{"compound": "monoclinic Ca₆S₅Se", "space_group": "C2/m", "system": "-1% [100] uniaxial strain", "method": "GGA-PBEsol", "total (electronic + ionic) dielectric constant": 12}
{"compound": "bixbyite In₂O₃", "space_group": "Ia3̄", "system": "(001) in-plane biaxial strain of -1.2%", "observed": "unstrained In2O3 (Ia-3): electronic permittivity 4.08 (single crystal), refractive index 2.093 (at 589.3 nm, minimum-deviation prism)", "method": "r²SCAN+D4", "orientationally averaged electronic relative permittivity εr,∞": 4.283, "long-wavelength index of refraction (isotropic average)": 2.070}
{"compound": "hexagonal TaRu₃", "space_group": "P6₃/mmc", "method": "DFT-LDA", "DOS within ~0.2 eV of EF [states/eV per atom]": 1.226}
{"compound": "trigonal ZrTi₂Te₆", "space_group": "P3̄1m", "method": "r²SCAN+rVV10", "remark": "without LO-TO splitting", "maximum zone-center phonon frequency (no LO-TO splitting) [1/cm]": 254}
{"compound": "monoclinic CsRbH₄N₂", "space_group": "Pm", "system": "+3% biaxial strain in (001), no Poisson relaxation", "method": "r2SCAN meta-GGA", "orientationally averaged electronic relative permittivity εr,∞": 2.590, "long-wavelength index of refraction (isotropic average)": 1.609}
{"compound": "monoclinic Au₂AsPO₈", "space_group": "C2", "system": "+2.4% [010] uniaxial strain", "method": "SCAN+rVV10", "remark": "doubtful: it relaxed to a cell whose proportions differ from the given one's by over 8%", "cell volume per atom [Å^3/atom]": 14}
{"compound": "tetragonal ScPt₂Zn", "space_group": "I4/mmm", "system": "-2.25% [100] uniaxial strain", "method": "GGA-PBEsol", "calculated band gap Eg [eV]": 0.0}
{"compound": "monoclinic CaAg₂SiSe₂S₂", "space_group": "C2", "method": "DFT-LDA", "cell volume per atom [Å^3/atom]": 21}